When the (110) surface of Ag2CdSiS2Se2 (Fmm2) (11.3 Å film) is calculated with optPBE-vdW, the calculated electronic band gap is 0.97 eV.
We ran HSE06 on a (10-10) film of Cr1 Ge1 (about 12 Å thick, with Ga for the outermost Ge) and found that its calculated electronic band gap is 0.00 eV.
When Co2 Ni1 Rh1(11-20) (P3m1) (5.1 Å film) is calculated with PBEsol, the calculated electronic band gap is 0.00 eV.
We ran HSE03 on Bi1 Sb2 Te4 (R-3m) and found that its calculated electronic band gap is 0.00 eV.
When In1 Pt2 Sr2 (C2/c) is calculated with GAM, the calculated electronic band gap is 0.00 eV.
We ran HSE06 on a (10-10) film of Al3 Ni1 Sc3 Si2 (about 11 Å thick (on the ordered crystal's own axes)) and found that its calculated electronic band gap is 0.00 eV.
We ran PBEsol+DMFT on CrPd5Au6 (Immm) (remark: not the ground state) and found that its calculated electronic band gap is 0.00 eV.
We ran PBEsol on Co1 Mn2 V1(110) (Fm-3m) (4.0 Å film) (remark: doubtful) and found that its calculated electronic band gap is 0.00 eV.
We ran HSE12s on Bi1 Ca1 I6 K1(11-20) (P312) (3.9 Å film) and found that its calculated electronic band gap is 2.83 eV.
When Ag1 Al3 Ga4(010) (C2/m) (5.8 Å film) is calculated with optB88-vdW, the calculated electronic band gap is 0.00 eV.
When a sheet of ordered ZrSe₁.₅Te₀.₅ (Cm) (1 layer) is calculated with HSE06+D3, the calculated electronic band gap is 0.53 eV.
As measured, Cl2 Ni1 (phase not stated) has a band gap of 4.7 eV (charge-transfer gap). When Cl2 Ni1 (P6₃mc) is calculated with GW (G₀W₀@r2SCAN), the calculated electronic band gap is 4.75 eV.
As measured, bulk Zn2NBr (Pna21) has a band gap of 3.28 eV. We ran SOGGA on the (100) surface of Zn2NBr (Pna21) (6.2 Å film) and found that its calculated electronic band gap is 2.08 eV.
We ran rVV10 on a sheet of ordered Sn₀.₈Ge₀.₂SSe (Cm) (2 layers) and found that its calculated electronic band gap is 0.42 eV.
When a (010) film of Al1 Co2 Ni1 Pt2 (about 7 Å thick (on the ordered crystal's own axes), with Ru for the outermost Al) is calculated with HSE06, the calculated electronic band gap is 0.00 eV.
When Au1 Zn5(10-10) (P-62m) (12.4 Å film) is calculated with PBEsol, the calculated electronic band gap is 0.00 eV.
Experiment gives Ag2HgI4 (I-4) a band gap of 2.45 eV (nanostructure, diffuse reflectance). We ran HSE12s on Ag2HgI4 (I-42m) and found that its calculated electronic band gap is 2.44 eV.
We ran HISS+SOC on a (110) film of Ga1 Ni1 Ta1 (about 12 Å thick, with In for the outermost Ga) and found that its calculated electronic band gap is 0.00 eV.
We ran AM05 on ordered Sr₂Al₀.₅Ga₂.₅ (Amm2) and found that its calculated electronic band gap is 0.00 eV.
We ran HISS on Mg1 Ru2 Sc3(110) (P4/mmm) (4.5 Å film) and found that its calculated electronic band gap is 0.00 eV.
We ran HSE06 on Al2 Ge2 O7 (Fd-3m) and found that its calculated electronic band gap is 4.58 eV.
When Mg2 Ru2 Sn1 (P4/mbm) is calculated with SG4, the calculated electronic band gap is 0.00 eV.
When a sheet of Mo1 Nb2 Se6 (C2/m) (1 layer) is calculated with rVV10, the calculated electronic band gap is 0.00 eV.
When BaSr2Au3Zn6Ga3 (Fmm2) is calculated with r²SCAN, the calculated electronic band gap is 0.00 eV.